Computed values

Experiment gives Pb0.5Sr0.5TiO3 (alloy) a refractive index of 2.27 (film, at 532 nm).
Task: estimate the PBEsol result for SrPbTi2O6 in Pmm2, orthorhombic.
Answer: lowest optical phonon at the zone centre (negative if imaginary) 61.71 cm⁻¹, mean electronic relative permittivity 6.615 and long-wavelength refractive index (mean over directions) 2.572

Task: estimate the LAK result for Mn6OsPtN2 in P4/mmm, tetragonal (remark: doubtful).
Answer: density of states within about 0.2 eV of the Fermi level 0.439 states/eV per atom, spin polarisation near the Fermi level 30.01 % and largest spin moment on one atom 3.548 μB

Q: What does RPBE give for ScCuCr2S4 in P4/mmm?
A: The net moment is 0.00 μB per atom.

Q: What does PBE give for cubic LaCoO3 in Pm-3m, cubic (3 GPa)?
A: The density of states within about 0.2 eV of the Fermi level is 0.758 states/eV per atom, the spin polarisation near the Fermi level is -76.92 % and the largest spin moment on one atom is 1.159 μB.

Task: estimate the r2SCAN result for GeSi2N4 in Pm, monoclinic.
Answer: mean electronic relative permittivity 4.289

Q: What does PBE give for LaLuO3 in P3m1 (+1.6% uniaxial strain along [0001], other dimensions held)?
A: The energy relative to the unstrained cell is 1.392 meV/atom and the uniaxial stress, positive in tension is 2.152 GPa.

Q: What does PBE+rVV10L give for Mn2PCl in P-6m2, hexagonal?
A: The net moment is 0.00 μB per atom.

Task: estimate the PBE result for V2W3N5 in P-6m2, hexagonal ([0001] axis strained uniaxially by +1.2%).
Answer: mean transverse strain -0.264 %

Q: What does optB86b-vdW give for a 2D slab of ordered Mo0.5W0.5Se2?
A: The energy of formation is -0.54 eV per atom.

Q: What does PBEsol give for GeSi4C4Sn in Imm2 (+1.5% biaxial strain in the (001) plane) (remark: doubtful)?
A: The energy relative to the unstrained cell is 4.398 meV/atom.

When WSi2 (I4/mmm) is measured, the density is 9.86 g/cm³ and a = 3.212, c = 7.88 Å (tetragonal).
Task: estimate the PBEsol result for α-WSi2.
Answer: density 9.944 g/cm³, mean distance to the nearest neighbour 2.594 Å, lattice constant a 3.202 Å, lattice constant c 7.816 Å and mean distance from the W site to its 12 nearest neighbours 2.708 Å

Q: What does LDA give for ZrCl4 in P2/c, monoclinic?
A: The theoretical smallest direct gap is 3.261 eV.

Q: What does PET-OMat-S (machine-learned potential) give for ordered RuGe0.5Si0.5 in Pmn21, orthorhombic (remark: without LO-TO splitting)?
A: The top optical phonon is 384 cm⁻¹.

Q: What does PBE+U give for Fe3Bi4O6F6 in I-43m, cubic?
A: The net moment is 0.21 μB per atom.

Q: What does PBE give for ordered YSc0.5Al0.5N2 in R-3m, rhombohedral?
A: The static permittivity is 52.9.

Task: estimate the Stillinger-Weber (force field) result for Hg3S2Se in I-4m2, tetragonal.
Answer: lowest optical phonon at the zone centre (negative if imaginary) 58.21 cm⁻¹

Task: estimate the WC result for SrMoO3 in Pm-3m (at 20 GPa).
Answer: density of states within about 0.2 eV of the Fermi level 0.315 states/eV per atom

Measurements on Y2Si2O7 (C2/m) find a shear modulus of 65 GPa and a Poisson's ratio of 0.32. Measurements on Y2Si2O7 (beta (type C), C2/m) find a Young's modulus of 188 GPa (ceramic, 300 K, nanoindentation).
Task: estimate the PBE result for Y2Si2O7 in P21/m, monoclinic.
Answer: shear modulus (Hill average) 58.84 GPa, Young's modulus (Hill average) 148.8 GPa, Poisson's ratio (Hill average) 0.264, longitudinal speed of sound in a polycrystal 6.811 km/s and transverse speed of sound in a polycrystal 3.855 km/s

Experiment gives Ir (Fm-3m) a product of resistivity and mean free path of 3.8 10⁻¹⁶ Ω m² (film, 295 K, by Fuchs' model, Fuchs-Sondheimer fit of resistivity against thickness).
Task: estimate the PBE result for Ir (4.5 GPa).
Answer: density of states within about 0.2 eV of the Fermi level 0.953 states/eV per atom, mean Fermi velocity 7.636 10⁵ m/s, Drude plasma energy (mean over directions) 10.49 eV and resistivity times mean free path, ρλ (mean over directions) 3.720 10⁻¹⁶ Ω m²

Q: What does PBEsol give for TaVMoO8 in Cm, monoclinic ([001] axis strained uniaxially by -2%)?
A: The hole mass (harmonic mean over directions) is 2.288 m_e, the energy relative to the unstrained cell is 2.355 meV/atom and the uniaxial stress, positive in tension is -3.018 GPa.

Q: What does GW (G₀W₀@PBE) give for YCu2GaO4 in P-3m1?
A: The theoretical band gap is 1.75 eV.

Task: estimate the PBEsol+SOC result for TiZr2Ta5Si4 in Cmm2.
Answer: density of states within about 0.4 eV of the Fermi level 0.595 states/eV per atom

As measured, unstrained Ag5PS4Cl2 (Amm2) has a band gap of 2.71 eV (powder, UV-vis-NIR diffuse reflectance).
Task: estimate the HSE06@PBE result for Ag5PS4Cl2 in Amm2 (-0.8% biaxial strain in the (010) plane).
Answer: theoretical band gap 2.52 eV

In the lab, unstrained BiAlO3 (R3c) shows a = 5.375, c = 13.391 Å (powder). In the lab, unstrained BiAlO3 (perovskite, R3c) shows a density of 8.201 g/cm³ (from unit-cell volume).
Q: What does r2SCAN give for rhombohedral BiAlO3 in R3c, rhombohedral (biaxially strained by -1.5% in the (0001) plane)?
A: The lattice constant a is 5.289 Å, the lattice constant c is 13.40 Å, the density is 8.716 g/cm³, the mean distance to the nearest neighbour is 1.951 Å, the shortest distance from Bi to its first shell of neighbours is 2.313 Å and the longest distance from Bi to its first shell of neighbours is 2.495 Å.

Q: What does LDA give for WTeO6 in P4mm, tetragonal?
A: The theoretical smallest direct gap is 1.430 eV.

Q: What does HSE06 give for VMn2AlO6 in R3, rhombohedral (remark: not the ground state)?
A: The largest spin moment on one atom is 3.952 μB.

Task: estimate the PET-OMat-S (machine-learned potential) result for ordered Cd0.5Mg0.5S in P3m1, trigonal.
Answer: lowest optical phonon at the zone centre (negative if imaginary) 65.06 cm⁻¹

Q: What does GFN1-xTB (tight binding) give for Ti3NbO8 in P2/m?
A: The volume is 9.5 Å³ per atom.

Q: What does GW (G₀W₀@PBE) give for ordered Cd0.5Zn0.5Te in P-4m2, tetragonal?
A: The theoretical smallest direct gap is 1.693 eV.

In the lab, unstrained ZnS (F-43m) shows a volume of 20.51 Å³/atom (diffraction).
Task: estimate the MACE-MPA-0 (machine-learned potential) result for zinc blende ZnS ([111] axis strained uniaxially by -0.75%).
Answer: volume 20.1 Å³ per atom

Q: What does PBE+SOC give for ZrSnSe4 in P-4m2 (at 4 GPa)?
A: The density of states within about 0.2 eV of the Fermi level is 0.188 states/eV per atom.

Task: estimate the PET-MAD-S 1.6 (machine-learned potential) result for CuGaCd in Pmmm (-1.5% biaxial strain in the (001) plane).
Answer: energy relative to the unstrained cell 4.574 meV/atom and mean in-plane stress, positive in tension -2.797 GPa